Simulation summary

GGA-PBEsol gives MgPt<sub>2</sub>In (I4/mmm) a mean ρ<sub>0</sub> × λ over crystal directions of 12.35 10⁻¹⁶ Ω m², a ρλ figure of merit for basal-plane transport of 19.30 10⁻¹⁶ Ω m², a ρλ product along [001] of 7.183 10⁻¹⁶ Ω m², a Poisson's ratio from the Hill-averaged bulk and shear moduli of 0.324, a polycrystalline longitudinal sound velocity of 4.231 km/s and a polycrystalline transverse sound velocity of 2.160 km/s.
r2SCAN+SOC gives ordered Ba<sub>0.5</sub>Sr<sub>0.5</sub>AlGaO<sub>4</sub> (P-3) ((0001) biaxial strain, ε = -0.5%) an energy difference ΔE with respect to the unstrained lattice of 0.519 meV per atom and a mean in-plane stress (negative in compression) of -1.189 GPa.
r²SCAN predicts that indium(II) telluride-II (under uniaxial strain of -3% in the [111] direction, other dimensions fixed) has a calculated electronic band gap of 0.00 eV. Experimentally, unstrained InTe (I4/mcm) has a band gap of 0.22 eV (polycrystal, optical absorption).
GGA-PBEsol gives Si<sub>6</sub>GeC<sub>5</sub> (P31m) (+3% shear deformation between [1-100] and [0001]) a lowest zone-center optical phonon frequency (negative if imaginary) of 175.8 1/cm.
PET-OMAD-S (machine-learned potential) predicts that KNa<sub>2</sub>P (Pmmn) ((001) biaxial strain, ε = +1.5%) has a lowest zone-center optical phonon frequency (negative if imaginary) of 54.10 1/cm.
HSE06 predicts that SnSSe (I2<sub>1</sub>2<sub>1</sub>2<sub>1</sub>) has a formation energy of -0.37 eV/atom.
PET-OMat-S (machine-learned potential) gives WMoIrCo (Pmmm) (+2.4% biaxial strain in the (001) plane) a volume per atom of 14.5 A^3/atom.
GGA-PBEsol predicts that TiGaAl (P4/nmm) (at the lattice parameters of HfGaAl) (remark: doubtful) has an in-plane Drude plasma frequency of 2.909 eV.
HSE06 gives Ta<sub>2</sub>CSb (P6<sub>3</sub>/mmc) a lowest zone-center optical phonon frequency (negative if imaginary) of 66.27 1/cm.
r2SCAN+D3(BJ) predicts that InGa3PAs3 (Pmm2) has a formation energy of -0.42 eV/atom.
HSE06 predicts that InN (F-43m) (-3% biaxial strain in the (110) plane) has a calculated E<sub>g</sub>^dir of 0.546 eV, an energy difference ΔE with respect to the unstrained lattice of 24.70 meV per atom and a mean in-plane stress (negative in compression) of -8.310 GPa. Measurements on unstrained InN (zincblende, F-43m) find a band gap of 0.61 eV (direct).
HSE06 predicts that ordered CaAuP<sub>0.5</sub>Sb<sub>0.5</sub> (P3m1) has a lowest zone-center optical phonon frequency (negative if imaginary) of 45.81 1/cm.